* BeAgVO$_4$ [I$\bar{4}$]: RPA@r²SCAN formation energy per atom -2.06 eV/atom
* Ba$_2$Mg$_3$Zn [R$\bar{3}$m]: PBEsol formation energy per atom -0.08 eV/atom
* high-pressure δ-V$_2$O$_5$: r2SCAN formation energy per atom -2.43 eV/atom; vs expt.: V2O5 (Pmmn): formation enthalpy = -1551 kJ/mol (powder, 298 K, standard enthalpy quoted from the CRC Handbook)
* HfAu$_5$Al$_4$ [P4/mmm]: r2SCAN formation energy per atom -0.33 eV/atom
* Fr$_2$Li$_3$Cl$_5$ [C2/m]: PBEsol formation energy per atom -1.90 eV/atom
* TaRuIrCo [Pmmm]: HSE06 (remark: doubtful: it includes the strain energy of another functional's geometry) formation energy per atom -0.33 eV/atom
* AuAgIn [F-43m]: HSE06 formation energy per atom -0.07 eV/atom
* In$_4$SSe [C2/m]: rVV10 formation energy per atom -0.38 eV/atom
* Zn$_6$ZrO$_8$ [Fm$\bar{3}$m]: PBEsol formation energy per atom -1.68 eV/atom
* Cd3BeS3Te [R3m]: HSE06 formation energy per atom -0.72 eV/atom
* BaAg$_2$SiSe$_2$S$_2$ [Fmm2]: r2SCAN formation energy per atom -1.00 eV/atom
* NiCo2Pd [P4mm]: r2SCAN formation energy per atom 0.02 eV/atom
* Ti$_2$V$_2$C$_3$ [I4/mmm]: PBEsol formation energy per atom -0.67 eV/atom
* Zr$_2$As$_2$O [C2/m]: HSE06 (remark: doubtful: it includes the strain energy of another functional's geometry) formation energy per atom -1.71 eV/atom
* NiAs-type TiS: r2SCAN formation energy per atom -1.59 eV/atom; vs expt.: formation enthalpy = -63.4 kcal/mol (298 K)
* HfZrGe2 [R-3m]: HSE06 formation energy per atom -0.77 eV/atom